Fe2LiAsO6 in No. 31 was studied in r²SCAN+U, where its highest magnetic moment on any atom equals 3.93 Bohr magnetons, its saturation magnetisation μ_0M_s equals 0.00 T and its energy by which FM order is favored over the best competing order equals -119 meV per magnetic atom. AuAg3Cs4 in No. 123 was studied in r²SCAN, where its volume per atom equals 42.3 Å3/atom. When WPb2O5 (C2/m) is measured, the band gap is 3.9 eV (powder, UV/Vis reflectance absorption edge). WPb2O5 in No. 12 was studied in HSE06, where its calculated VBM–CBM gap equals 3.99 eV. Within PBEsol+DMFT at 600 K, SnCoLi4O6 in No. 5 (double counting: following, kelvin: 600) is found to have a share of the density of states projected onto magnetic ions at the poorer edge of that gap of 75 %. AuAgTi6(100) surface in No. 200 was studied in r²SCAN, where its surface energy γ equals 2.11 J m-2. Within r²SCAN, NiCaF6 in No. 163 is found to have a ΔEf of -2.68 eV per atom. MgI2 (magnesium iodide) in No. 60 was studied in r²SCAN+rVV10, where its magnetization M equals 0.00 μB per atom. OsK2Rb2O4 in No. 12 was studied in r²SCAN, where its volume per atom equals 20.0 Å3/atom.